Formula & Theory & Remark & Isotropic shear modulus μ (Hill approximation) [GPa] & E_Hill [GPa] & Second-order elastic constant C11 [GPa] & Second-order elastic constant C12 [GPa] & Second-order elastic constant C44 [GPa] & Polycrystalline Poisson's ratio ν (Hill average) & expt. \\
\hline
rock-salt CrN & MACE-MPA-0 (machine-learned potential) & not the ground state & 37.51 & 103.6 & 319.9 & 58.05 & 10.38 & 0.381 & Young's modulus = 400 GPa (B1-NaCl); CrN (Fm-3m): C11 = 540 GPa (film, X-ray diffraction strain analysis of a polycrystalline coating), Poisson's ratio = 0.22 (film) \\